- (210) TiNiSi-type CoMnSi surface: r2SCAN meta-GGA E_surf 2.1 J/m2
- alpha-NbBiO4: HSE06 hybrid DFT average volume per atom 14 Å^3/atom; vs observed: volume 13.83 Å³/atom (diffraction)
- (103) SnIn2ZnP4 surface in I-42m: r2SCAN meta-GGA E_surf 0.8 J/m2
- TaBaSe3 in P6_3/mmc: r2SCAN+rVV10 elongation of the equilibrium crystal habit 1.82, flatness of the minimum-surface-energy crystal shape 1, area-weighted mean surface energy from the Wulff construction 0.46 J/m2, E_f of a 5 nm nanoparticle -1.433 eV/atom, ECS sphericity 0.89
- Nb2TaC2 in Immm: r2SCAN meta-GGA B0 245 GPa
- ThNi5Si3 in Cmcm, (130) surface: the study of adsorption in HSE06 (starting from r2SCAN's structures) ΔE_ads(CO) at the HSE06 level -1.591 eV
- Ga2Mg2Se3S2 in P-3m1: r2SCAN+rVV10 mass density 4.10 g cm⁻³, formation energy with respect to competing phases 4 meV per atom, cohesive energy 3.80 eV/atom
- VTi5C5 in C2/m: r2SCAN meta-GGA mass density 4.92 g cm⁻³, formation energy with respect to competing phases 75 meV per atom, cohesive energy 6.87 eV/atom, DOS at the Fermi level 0.37 per eV per atom
- (110) RhHf surface in Pm-3m: r2SCAN+rVV10 E_surf 1.9 J/m2
- (0001) NbInO3 surface in R-3: r2SCAN+rVV10 ionization potential 4.4 eV
- Ta2Te3 in C2/m: r2SCAN+rVV10 energy barrier for interlayer sliding 2.13 meV Å⁻², energy barrier for interlayer sliding at the more resistant gap if two exist 2.13 meV Å⁻²
- (010) Cd2HgTe3 surface in Cc, against: CdTe: r2SCAN+rVV10 ionization potential (semilocal DFT) 5.40 eV, χ (semilocal DFT) 4.80 eV